Computed values

1. BaRhZn2In (P4/mmm): r²SCAN states at the Fermi level 0.48 per eV per atom
2. ThPuO4 (R-3m): r2SCAN+U magnetisation 0.56 T
3. Sr4Fe4O11 (Cmmm): r2SCAN+U largest spin moment within a sphere 3.84 μB, best other order less best altermagnet -19 meV per magnetic atom; vs measured: ordered moment 3.55 μB (orthorhombic oxygen-vacancy-ordered perovskite, powder, for Fe, neutron diffraction)
4. NaCa3Sb2H (Immm): r2SCAN+rVV10 volume 25.2 Å³/atom
5. ZrTi3Se8 (R-3m): r2SCAN+rVV10 electrons per atom (filled shells, Zr 4d) 2.7, electrons per atom (filled shells, Ti 3d) 2.6, band centre from the Fermi level (filled shells, Ti 3d) -2.97 eV, electrons per atom (filled shells, Se 4p) 4.5, band centre from the Fermi level (filled shells, Se 4p) -2.89 eV
6. Ba3Ir4Zn2 (C2/m): r²SCAN nearest neighbours (Ir–Ir) 2.52 Å, nearest neighbours (Ir–Zn) 2.59 Å, nearest neighbours (Ba–Ir) 2.99 Å
7. Ce2HfTiN5 (Cmc21): r²SCAN volume 13.2 Å³/atom
8. NiIrGe2 (P21/m): r²SCAN interband ε2 (3 eV) 15, interband ε2 (5 eV) 13
9. LiBaPuO3 (P2_1/m): r2SCAN shifted to the HSE06 gap refractive index at 589 nm (at 33° from c) 2.12, refractive index at 589 nm (at 26° from a) 2.20, refractive index at 589 nm (at 26° from b) 2.36
10. Cs2PbBr3Cl (Immm): r2SCAN shifted to the HSE06 gap + spin-orbit coupling refractive index at 589 nm (along a) 2.11, refractive index at 589 nm (along b) 2.43, refractive index at 589 nm (along c) 1.97
11. Cs3CeCu2Br9 (P-3m1): r2SCAN+rVV10 electrons per atom (filled shells, Cs 5p) 6.0, band centre from the Fermi level (filled shells, Cs 5p) -7.98 eV, electrons per atom (filled shells, Ce 5d) 1.8, electrons per atom (filled shells, Ce 4f) 1.4, band centre from the Fermi level (filled shells, Ce 4f) -0.41 eV, electrons per atom (filled shells, Cu 3d) 9.6
12. Rb3Ac3ThSe8 (R-3m): r2SCAN+rVV10 electrons per atom (filled shells, Rb 4p) 6.0, band centre from the valence band top (filled shells, Rb 4p) -9.86 eV, electrons per atom (filled shells, Ac 6d) 1.7, electrons per atom (filled shells, Ac 5f) 0.4, band centre from the valence band top (filled shells, Ac 5f) -1.72 eV, electrons per atom (filled shells, Th 6d) 2.2
13. CaYZn2 (Fm-3m): r²SCAN interband ε2 (0.5 eV) 48, interband ε2 (0.75 eV) 29, interband ε2 (1 eV) 15, interband ε2 (1.25 eV) 9.5, interband ε2 (1.5 eV) 13, interband ε2 (2 eV) 12
14. Mg6Ir5In (Cmmm): r²SCAN computed band gap with spin-orbit coupling 0.00 eV
15. BaAg3As2 (C2/m): r²SCAN absorption of a small sphere in water (400 to 700 nm) 12 μm²/μm³, absorption of a small sphere in water (700 to 1350 nm) 4.8 μm²/μm³
16. Ag2Ni2PtO6 (C2/m): r2SCAN+U net moment 0.18 μB/atom
17. Cu3Au3Al2 (Pmmm): r²SCAN nearest neighbours (Cu–Au) 2.63 Å, nearest neighbours (Cu–Cu) 2.63 Å, nearest neighbours (Au–Al) 2.64 Å
18. CaFeB4 (Cmmm): r²SCAN elastic constant (C44) 174 GPa, elastic constant (C55) 186 GPa, elastic constant (C66) 207 GPa
19. RhIr2InB (P4/mmm): r²SCAN elastic constant (C11) 472 GPa, elastic constant (C12) 143 GPa, elastic constant (C13) 134 GPa, elastic constant (C33) 416 GPa, elastic constant (C44) 71.9 GPa, elastic constant (C66) 94.1 GPa
20. Ba2NpO2(PO4)2 (C2/m): r²SCAN electron density of states mass 11 m_e, effective density of conduction states at 300 K 8.7e+20 per cm³, distance to the next conduction band of its spin 0.00 eV, distance to the conduction bottom of the other spin 0.31 eV, hole density of states mass 28 m_e, effective density of valence states at 300 K 3.7e+21 per cm³
21. Mg4IrAg2 (R-3m): r²SCAN states at the Fermi level 0.42 per eV per atom
22. Sc5Ni2Au (I4/mcm): r²SCAN states at Fermi level with spin-orbit coupling 0.94 per eV per atom
23. Sr2MgCu3Sn4 (P-4m2): r²SCAN interband ε2 (3 eV) 15, interband ε2 (5 eV) 5.4
24. Fr2WI6 (Fm-3m): HSE06 sizes of the largest moments within atomic spheres (W) 1.49 μB